Ta (space group Im-3m)
functional: HISS
calculated band gap: 0.00 eV
experiment: band gap = 0 eV (a metal, no gap)

LaRhNiP2 (space group P4/nmm), (100) surface, 6.1 Å film
functional: PBEsol
surface energy: 1.39 J/m²